Calculated properties

Crystal; Symmetry; Case; Theory; Remark; Result; experimental value
Pb4Ga4GeS12; P-421c; -; PBE0; -; ΔE_f -0.69 eV atom⁻¹; -
CeSn3; Pm-3m; -; rev-vdW-DF2; in its own antiferromagnetic order; net magnetization 0.00 μ_B/atom; -
alpha-WC; -; -; BEEF-vdW; -; "polycrystalline shear modulus G 282 GPa; isotropic Young's modulus 679 GPa; Poisson's ratio of a randomly oriented polycrystal 0.204; c11 699 GPa; c12 228 GPa; c13 165 GPa"; shear modulus = 280 GPa, Young's modulus = 703 GPa (298 K), Poisson's ratio = 0.22 (298 K), C11 = 720 GPa (single crystal), C12 = 254 GPa (single crystal), C13 = 267 GPa (single crystal)
Bi12GeO20; I23; -; PBE; -; V/N 16.7 A^3/atom; volume = 15.82 Å³/atom (diffraction)
NdVO4; I41/amd; -; RPBE; -; "cell parameter a 7.512 angstrom; unit-cell parameter c 6.506 angstrom"; a = 7.33, c = 6.43 Å (diffraction)
LiZnP; F-43m; on the r2SCAN structure; HSE06; -; calculated E_g^dir 2.59 eV; -
NaH3Se2O6; P21/c; -; PBE; -; ΔE_f -1.03 eV atom⁻¹; formation enthalpy = -1316.6 kJ/mol (single crystal, 298.15 K, solution/reaction calorimetry)
ZnSO4·7H2O; P212121; -; PBEsol; -; "polycrystalline shear modulus G 13.2 GPa; isotropic Young's modulus 34.4 GPa; Poisson's ratio of a randomly oriented polycrystal 0.304; c11 44.5 GPa; c12 22.6 GPa; c13 22.1 GPa"; -
MgFe2O4; Imma; -; revPBE+D3; "D3 may have made this false; the same as without the splitting, since it is a metal in revPBE+D3"; highest zone-center phonon frequency with LO-TO splitting 629 1/cm; -
orthorhombic IrSi; -; -; OFR2; -; net magnetization 0.00 μ_B/atom; -
NaFeO2; Pna21; -; HSE06+D3; -; calculated band gap E_g 4.70 eV; -
B2 ZrRu; -; -; MS2; -; V/N 17.2 A^3/atom; volume = 17.16 Å³/atom (diffraction)
BaSrTi2O6; Fm-3m; -; rVV10; -; ΔE_f -3.36 eV atom⁻¹; -
hexagonal FeGe; P6/mmm; -; rVV10; -; spin contribution to the Fe magnetic moment 1.50 μ_B; ordered moment = 1.6 μB (single crystal, for Fe, 4.2 K, single-crystal neutron diffraction)
PbCu2O2; C2/c; -; HSEsol; -; calculated band gap E_g 1.63 eV; band gap = 1.7 eV (powder, optical measurement)
BaZnF4; Cmc21; -; PBEsol; -; "polycrystalline shear modulus G 24.9 GPa; isotropic Young's modulus 65.9 GPa; Poisson's ratio of a randomly oriented polycrystal 0.321; c11 138 GPa; c12 45.8 GPa; c13 66.9 GPa"; -
DyCuGe; P63mc; -; AM05; -; "longitudinal sound speed 4.52 km/s; speed of sound (shear) 2.67 km/s; Debye temperature 333 K"; -
Mo2S3; P21/m; -; PBE0; -; net magnetization 0.08 μ_B/atom; -
InP; -; -; HSE06; -; K_0 69 GPa; bulk modulus = 72.5 GPa
inverse spinel CuFe2O4; Imma; -; BLYP; -; "spin contribution to the Cu magnetic moment 0.46 μ_B; spin contribution to the Fe magnetic moment 3.47 μ_B"; -
gamma-Ge3N4; -; -; PBE0; -; V/N 9.8 A^3/atom; -
Ag5IO6; R-3c; -; r2SCAN+rVV10; -; "cell parameter a 5.849 angstrom; unit-cell parameter c 32.521 angstrom"; a = 5.937, c = 32.147 Å (diffraction)
alpha-MnS; Fm-3m; -; vdW-DF3-opt2; -; calculated band gap E_g 0.50 eV; -
sodalite-type Ca4Al6WO16; I-43m; -; PBE0; -; ΔE_f -3.04 eV atom⁻¹; -